DFT results

Formula & Symmetry & System & Theory & Remark & Result & lab value \\
\hline
TiSiO4 & Cmmm & (100) surface, 9.4 Å film & DFT-PBE & - & CBM depth below vacuum 6.70 eV & - \\
(0 0 1)-oriented NaO3Cl surface & P2_1/m & slab thickness = 18.7 Å & HSE06@PBE & - & calculated lowest direct band-gap energy E_dir 6.806 eV & - \\
scandium copper indium oxide ScCu2InO4 & P-3m1 & Cd substitutional on In, biaxial ε∥ = -1% on (0001), doping level 1/4 & DFT-PBEsol & - & energy of substitution 1.86 eV & - \\
TaNb3As2P2 & Pmm2 & - & DFT-PBEsol & - & unit cell dimension a 3.371 Å; b-axis lattice constant 3.379 Å; length of lattice vector c 11.47 Å & - \\
silver copper sulfide AgCuS2 & P2_1/c & (0 1 0) facet, slab thickness = 4.7 Å & PBEsol+D3(BJ) & doubtful: it includes the strain energy of another functional's geometry & surface formation energy 0.82 J/m² & - \\
Sc4AlN5 & Immm & - & DFT (r2SCAN) & - & unit cell dimension a 3.114 Å; b-axis lattice constant 4.459 Å; length of lattice vector c 15.57 Å & - \\
HfPt3Se4Te4 & P3 & P substitutional on Te (next to 3 Pt), site fraction 1/12 & r2SCAN+D3(BJ) & doubtful & length of lattice vector c 5.743 Å; lattice volume change on a per-atom basis -2.421 % & - \\
chalcopyrite ZnGeAs2 & I-42d & - & DFT-PBEsol & - & G_VRH 40.15 GPa; VRH-averaged elastic modulus E 100.7 GPa; elastic tensor component C11 104.7 GPa; elastic tensor component C12 49.70 GPa; elastic tensor component C13 50.08 GPa; elastic tensor component C33 104.3 GPa & - \\
tungsten oxide WO3 & Pm-3m & neutral H interstitial, in the oxygen-rich limit, using a cell of 32 atoms & DFT-PBEsol & doubtful: it includes the strain energy of another functional's geometry & formation energy E_f 2.36 eV & - \\
Pb3C2Ge & P3m1 & - & DFT (r2SCAN) & - & unit cell dimension a 3.956 Å; length of lattice vector c 10.13 Å; density 8.689 g cm⁻³; avg. NN distance rNN 2.374 Å; smallest interatomic separation 2.280 Å & - \\
tin zinc oxide Sn2ZnO3 & C2/m & (1 0 0) facet, slab thickness = 4.4 Å & HSE06@PBE & - & calculated band-gap energy 1.60 eV & - \\
Ge2SSe & P2_1/m & 2D slab, layer count 3 & DFT-PBEsol & - & ionization potential 4.74 eV & Ge2SSe (alloy, Pnma): ionisation energy = 5.6 eV (XPS) \\
(11-20)-oriented SrZn2AsSb surface & P3m1 & slab thickness = 4.3 Å & DFT (r2SCAN) & - & calculated lowest direct band-gap energy E_dir 1.776 eV & - \\
AlB2P3 & P3m1 & - & DFT-PBEsol & doubtful: the gap is so narrow that the bands may be crossed or inverted & calculated band-gap energy 0.10 eV & - \\
C15 YIr2 & Fd-3m & Ni substitutional on Ir, site fraction 1/16 & PET-OMat-S (machine-learned potential) & - & energy of substitution 0.39 eV & - \\
manganese ruthenium germanide Mn2RuGe & F-43m & - & vdW-DF & doubtful & D(E) averaged from about 0.4 eV below to about 0.4 eV above EF 0.509 states/eV per atom; largest single-site spin moment (m_max) 2.677 μ_B & - \\